Computed values

Q: What does LDA give for Ge2Bi2O5 in P-3m1?
A: The volume per atom is 14.6 Å³/atom.

Task: estimate the PBEsol result for ordered Ca2NCl0.5I0.5 in P-6m2 (P = 4 GPa).
Answer: volume per atom 19.1 Å³/atom

Q: What does LDA give for In3BN4 in P-43m (at 6 GPa)?
A: The volume per atom is 11.7 Å³/atom.

Task: estimate the r2SCAN result for Si7C in P-4m2 (P = 10 GPa).
Answer: volume per atom 16.1 Å³/atom

Q: What does GFN1-xTB (tight binding) give for Si3C in P-3m1?
A: The volume per atom is 16.3 Å³/atom.

Task: estimate the PET-MAD-S 1.6 (machine-learned potential) result for Y2CN2O2 in P63/mmc.
Answer: volume per atom 13.9 Å³/atom

Q: What does EAM (force field) give for intermetallic Co4Pd3Pt in I4/mmm?
A: The volume per atom is 13.0 Å³/atom.

Task: estimate the rev-vdW-DF2 result for GeSb2STe3 in R3m.
Answer: volume per atom 30.4 Å³/atom

Task: estimate the PBEsol result for ZrTi2Al4 in I4/mmm.
Answer: volume per atom 16.9 Å³/atom

Q: What does PET-MAD-S 1.6 (machine-learned potential) give for SnZn3Se3Te in R3m?
A: The volume per atom is 27.4 Å³/atom.

Q: What does rev-vdW-DF2 give for rock-salt BaO?
A: The volume per atom is 22.0 Å³/atom.

Q: What does SevenNet-0 (machine-learned potential) give for the titanium tantalum carbide TiTaC in P21/m?
A: The volume per atom is 13.7 Å³/atom.

Q: What does PBEsol give for the barium lanthanum niobium oxide Ba2LaNbO6 in C2/m (-2% [100] uniaxial strain)?
A: The volume per atom is 15.7 Å³/atom.
When unstrained Ba2LaNbO6 (C2/m) is measured, the volume is 15.61 Å³/atom (300 K, diffraction).

Task: estimate the optB88-vdW result for intermetallic Ca2In in I4/mmm.
Answer: volume per atom 33.0 Å³/atom
Experiment gives Ca2In (Pnma) a volume of 32.53 Å³/atom (diffraction).

Task: estimate the GFN1-xTB (tight binding) result for ordered AlP0.5As0.375Sb0.125 in P3m1 (-2.25% [11-20] uniaxial strain).
Answer: volume per atom 21.6 Å³/atom

Task: estimate the CHGNet 0.3.0+D3(BJ) (machine-learned potential) result for SF6 in Im-3m (at 8 GPa).
Answer: volume per atom 11.3 Å³/atom
In the lab, SF6 (C2/m) at ambient pressure shows a volume of 12.64 Å³/atom (diffraction).

Q: What does rSCAN give for intermetallic NbW in P4/nmm?
A: The volume per atom is 16.8 Å³/atom.

Q: What does SevenNet-l3i5 (machine-learned potential) give for Ti5MoN6 in P-3m1?
A: The volume per atom is 9.7 Å³/atom.

Task: estimate the HSE06 result for Ga4AlN2As3 in R3m (ε_biax = +0.5% in the (0001) plane).
Answer: volume per atom 18.1 Å³/atom

Task: estimate the MACE-MPA-0 (machine-learned potential) result for the silver bismuth gallium sulfide Ag2BiGaS4 in I-4.
Answer: volume per atom 25.6 Å³/atom

Q: What does N12 give for ordered In1.5Ga0.5NAs in Cmm2?
A: The volume per atom is 19.7 Å³/atom.

Q: What does r2SCAN give for the rubidium yttrium iodide Rb3YI6 in R-3?
A: The volume per atom is 51.4 Å³/atom.

Q: What does HISS give for CdY2Ag in P4/mmm (-2.4% biaxial strain in the (001) plane)?
A: The volume per atom is 25.0 Å³/atom.

Task: estimate the MS2 result for the vanadium cobalt silicide VCoSi in F-43m (ε_biax = +0.8% in the (001) plane).
Answer: volume per atom 13.2 Å³/atom
In experiments on unstrained VCoSi (Pnma), the volume is 12.23 Å³/atom (293 K, diffraction).